DFT results

Formula, Symmetry, Case, Method, Remark, Result, experiment
4H-Ge, P63/mmc, -, PBE, -, cell volume per atom 24 Å³/atom, Ge (Fd-3m): volume 22.63 Å³/atom (diffraction)
monoclinic Sr2MnMoO6, -, -, r²SCAN, -, max. atomic spin moment m_s 4.430 Bohr magnetons, "ordered moment 4.17 μB (for Mn, 1.8 K, neutron powder diffraction)"
Na2Zn2O3, P21/c, -, CHGNet 0.3.0 (machine-learned potential), -, cell volume per atom 13 Å³/atom, volume 12.91 Å³/atom (diffraction)
alpha-cristobalite GeO2, P4_12_12, -, PBE, -, cell volume per atom 15 Å³/atom, GeO2 (P42/mnm): volume 9.20 Å³/atom (diffraction)
Ge1 Mo2 Si7 W2, P4mm, +2.4% biaxial strain in the (001) plane, PET-OMat-S (machine-learned potential), -, "energy relative to the unstrained structure 20.90 meV per atom; average in-plane normal stress (+ tensile, − compressive) 9.766 GPa", -
zinc-blende InP, F-43m, -3% biaxial strain in the (001) plane, PBEsol, -, lowest zone-center optical phonon frequency (negative if imaginary) 305.2 cm-1, -
InGaTe2, P-6m2, -, PBE+D3(BJ), -, a-axis length 4.189 Å; length of lattice vector c 17.15 Å; ρ 5.605 g/cm^3; average nearest-neighbour interatomic distance 2.694 Å, -
C2 Re1, P6_3/mmc, -, PBE, -, DOS within ~0.2 eV of E_F 0.384 states/eV per atom, -
Al1 As3 Ga2, I-4m2, on the lattice of AlGa2P3, PBEsol, -, hole effective mass (harmonic mean over directions) 0.187 mₑ, -
GaAl6As5Sb2, R3m, +0.8% biaxial strain in the (0001) plane, PET-OMat-S (machine-learned potential), -, cell volume per atom 26 Å³/atom, -
Cd1 F4 Pb1, R-3m, -, PBE, -, lowest zone-center optical phonon frequency (negative if imaginary) 58.16 cm-1; mean clamped-ion dielectric constant 3.142; polarization-averaged long-wavelength refractive index 1.773; extraordinary minus ordinary refractive index 0.025, -
I3 Li1 Pb1, Pm-3m, -, PET-OMAD-S (machine-learned potential), -, enthalpy of formation -0.7 eV atom⁻¹, -
C2 Ge1 Pb3, I-4m2, -, PBEsol, doubtful: it includes the strain energy of another functional's geometry, enthalpy of formation 1.2 eV atom⁻¹, -
anti-rutile Ti2N, -, -1.5% uniaxial strain along [100], MACE-MPA-0 (machine-learned potential), -, cell volume per atom 12 Å³/atom, unstrained Ti2N (P42/mnm): volume 12.37 Å³/atom (diffraction)
MgHgZnS3, P3m1, -2.4% biaxial strain in the (0001) plane, GW (G0W0@PBE), -, computed lowest direct bandgap 1.583 eV, -
Dy2 O2 Te1, I4/mmm, -, PBE, "doubtful: the run may have ended in a false, metastable or unconverged electronic or spin state", net spin moment 2.0 μ_B/atom, -
ordered Hg0.5Zn0.5S, P3m1, -2% uniaxial strain along [11-20], PBE, -, energy relative to the unstrained structure 1.801 meV per atom; stress along the uniaxial loading direction (positive for tension) -1.155 GPa, -
2H-Ag, -, -, GFN1-xTB (tight binding), -, Hill-averaged shear modulus G_H 25.70 GPa; polycrystalline Young's modulus (Hill) 71.63 GPa; elastic constant C11 144.7 GPa; elastic constant C12 100.2 GPa; elastic constant C13 89.52 GPa; elastic constant C33 163.4 GPa, "Ag (Fm-3m): Young's modulus 78 GPa (approximate); Ag (fcc, Fm-3m): shear modulus 29 GPa"
Mo2 N7 W5, P-6m2, at 4 GPa, r²SCAN, -, a-axis length 2.851 Å; length of lattice vector c 20.16 Å; ρ 14.15 g/cm^3; average nearest-neighbour interatomic distance 2.166 Å; smallest first-neighbour distance of molybdenum 2.228 Å; longest Mo bond length in the first coordination shell 2.238 Å, -
ordered Cd0.5Hg0.5Se, P-4m2, -1% biaxial strain in the (001) plane, Stillinger-Weber (force field), -, cell volume per atom 28 Å³/atom, -
ordered Hf0.6Zr0.4N, R-3m, -, PBEsol, -, ρ 11.35 g/cm^3; average nearest-neighbour interatomic distance 2.240 Å; a-axis length 3.192 Å; length of lattice vector c 39.19 Å; mean Zr-site bond distance (CN = 6) 2.294 Å, -
Cs2TlBiCl6, Fm-3m, -, HSE06@PBE, -, computed lowest direct bandgap 2.821 eV, -
C15 CaPt2, Fd-3m, -, PBEsol, doubtful: it includes the strain energy of another functional's geometry, enthalpy of formation -0.9 eV atom⁻¹, -
Ir3 Pb1, Pm-3m, -, AM05, without LO-TO splitting, highest phonon wavenumber at q = 0 (without LO–TO splitting) 173 cm-1, -